Formula	Symmetry	Case	observed	Method	Remark	Result
trigonal Sc2ZrN3	P-3m1	-	-	r2SCAN meta-GGA	-	formation energy -2.1 eV per atom
trigonal GaSi2HS	P3m1	-	-	PBE0	-	computed band gap 2.6 eV
Li2LuAlO4	I-42m	-	-	WC	doubtful: it includes the strain energy of another functional's geometry	formation energy -2.9 eV per atom
Sr2AuP	R-3m	-	-	DFT (PBEsol)	-	bulk modulus 35 GPa
monoclinic Ba6Se3TeS2	C2/m	(001)-plane biaxial strain: -2%	-	PBEsol+D3(BJ)	-	computed band gap 1.6 eV
trigonal BaNiZnF6	P312	-	-	PBEsol+U	-	largest spin moment on one atom 1.777 μB
trigonal In3NSb2	P3m1	-	-	r2SCAN meta-GGA	-	density of states within about 0.2 eV of the Fermi level 0.213 states/eV per atom
WVSiGe3	Amm2	-	-	LAK	-	volume 15 Å³ per atom
rhombohedral ordered HgSe0.5Te0.5	R3m	(11-20)-plane biaxial strain: +1.5%	-	PET-OMat-S (machine-learned potential)	-	volume 34 Å³ per atom
cubic Mo2NiGa	F-43m	in the Fe2NiGa lattice	-	HSE06 hybrid DFT	-	spin polarisation near the Fermi level 95.53 %; largest spin moment on one atom 0.836 μB
monoclinic InGaTe3	P2_1/m	-	-	HLE17	-	computed smallest direct gap 0.533 eV
triclinic ZrSn7O16	P1	-	-	r2SCAN meta-GGA	-	static dielectric constant 18
orthorhombic GaAl2N3	Imm2	-	GaAl2N3 (alloy, P63mc): band gap 4.87 eV (film, optical transmittance and reflectance)	DFT (PBEsol)	-	computed smallest direct gap 3.170 eV
ScPdCu2Ni2	Imm2	-	-	HSE06 hybrid DFT	-	density of states within about 0.4 eV of the Fermi level 0.372 states/eV per atom; highest zone-centre vibration of the computed cell 350.4 cm⁻¹; energy of mixing from ScPdNi4 and ScPdCu4 in the F-43m structure -25.14 meV/atom
hexagonal BiTeF	P6_3mc	(0001)-plane biaxial strain: +2%	-	HSE06 hybrid DFT	without LO-TO splitting	highest zone-center phonon 211 cm⁻¹
hexagonal GaP	-	+1.5% (11-20) biaxial strain, out-of-plane dimension fixed	-	PET-OMAD-S (machine-learned potential)	-	energy relative to the unstrained cell 5.287 meV/atom; mean in-plane stress, positive in tension 2.704 GPa
tetragonal TiSi3C4	P-4m2	-	-	GFN1-xTB (tight binding)	without LO-TO splitting	highest zone-center phonon 767 cm⁻¹
SrZrF6	Fm-3m	-	-	DFT-LDA	-	shear modulus (Hill average) 19.67 GPa; Young's modulus (Hill average) 53.21 GPa; elastic constant C11 163.3 GPa; elastic constant C12 8.56 GPa; elastic constant C44 3.79 GPa
tetragonal CuHf2As3	P-4m2	in the CuHf2Sb3 lattice	-	DFT (PBEsol)	-	lowest optical phonon at the zone centre (negative if imaginary) 44.21 cm⁻¹
monoclinic KInSi2O6	C2/c	-	-	DD-r²SCANH	-	computed band gap 7.6 eV
monoclinic Ir4Ga4AlB	C2/m	-	-	r2SCAN meta-GGA	-	density 12.40 g/cm³; mean distance to the nearest neighbour 2.308 Å; lattice constant a 6.550 Å; lattice constant b 7.360 Å; lattice constant c 6.567 Å; β of the conventional cell 113.3 °
NaCdAsO4	I-4	-	-	r²SCAN+D4	-	static dielectric constant 6
tetragonal IrPt	P4/nmm	in the FePt lattice	-	DFT (PBEsol)	-	mean distance to the nearest neighbour 2.625 Å; mean distance from the Ir site to its 12 nearest neighbours 2.647 Å
orthorhombic Ti2NbGe2Si4	C222	-	-	DFT-LDA	-	density of states within about 0.2 eV of the Fermi level 0.321 states/eV per atom
tetragonal CaY2Zn2Au	I4mm	-	-	MACE-MPA-0 (machine-learned potential)	-	volume 24 Å³ per atom
orthorhombic PtGeSi	Imm2	-	-	optB88-vdW	-	formation energy 0.1 eV per atom
tetragonal YPt2Si2	I4/mmm	-	-	BEEF-vdW	-	formation energy -1.0 eV per atom
CaSiTeO6	P312	-	-	DFT (PBEsol)	-	computed smallest direct gap 3.738 eV
hexagonal FeGa2Si	P6_3/mmc	(0001)-plane biaxial strain: -2.4%	-	r²SCAN+rVV10+SOC	-	volume 13 Å³ per atom
monoclinic ordered Sc2Te1.75S1.25	C2	-	-	HSE06 hybrid DFT	-	computed band gap 1.0 eV
rhombohedral AgRhS2	R-3m	-	-	SOGGA	-	volume 19 Å³ per atom
Hf2TiAg	P4/mmm	-	-	WC	-	density of states within about 0.2 eV of the Fermi level 0.929 states/eV per atom; mean Fermi velocity 2.609 10⁵ m/s